Simulation summary

PET-OMat-S (machine-learned potential) gives CaCdSn in P-62m a mean atomic volume of 27.3 A^3/atom.

PBEsol gives rock-salt TiN in Fm-3m (at 9 GPa) a mean atomic volume of 9.1 A^3/atom. As measured, TiN (Fm-3m) at ambient pressure has a volume of 9.49 Å³/atom (diffraction).

PBE gives SnO₂ (tin oxide) in P3₂21 a mean atomic volume of 18.4 A^3/atom. In experiments on SnO2 (P42/mnm), the volume is 11.97 Å³/atom (diffraction).

PBEsol gives HfNbTi₂O₈ (hafnium niobium titanium oxide) in Cmm2 a mean atomic volume of 11.2 A^3/atom.

PBE+D3(BJ) gives Ge1 O6 Si2 in C2 a mean atomic volume of 12.9 A^3/atom.

PBEsol predicts that Na₃CaLuSe₄ (sodium calcium lutetium selenide) in P-43m has a mean atomic volume of 29.5 A^3/atom.

PBE gives Al3 As5 Ga3 Sb1 in P3m1 (+1.5% (10-10) biaxial strain) a mean atomic volume of 25.3 A^3/atom.

PBE+D3(BJ) gives Ga2 S1 Se1 in R3m a mean atomic volume of 22.9 A^3/atom.